Computed values

Crystal	Space group	System	lab value	Method	Remark	Average volume per atom [A^3/atom]
Ag2AlGaSe2Te2	C2	-	-	r²SCAN	-	27.6
Ba2HfSe4	I4/mmm	+1.5% biaxial strain in the (001) plane	-	PET-OMAD-S+D3(BJ) (machine-learned potential)	-	29.8
RuGa2	Fddd, no. 70	-	-	MACE-MPA-0 (machine-learned potential)	-	14.4
NiCu2	Cmcm, no. 63	-	-	EAM (force field)	-	11.7
chalcopyrite CuAlS2	I-42d	+3% biaxial strain in the (110) plane	unstrained CuAlS2 (I-42d): volume = 18.38 Å³/atom (diffraction)	HISS	-	19.3
La2Zn2PSbO2	P4mm, no. 99	-	-	PET-OMAD-S (machine-learned potential)	-	19.0
Cs2RbTlCl4	I4/mmm, no. 139	[001] axis strained uniaxially by +2%	-	r2SCAN+D3(BJ)-ATM	-	38.9
monoclinic nickel tungstate	-	-	volume = 10.65 Å³/atom (diffraction)	BEEF-vdW	not the ground state	11.1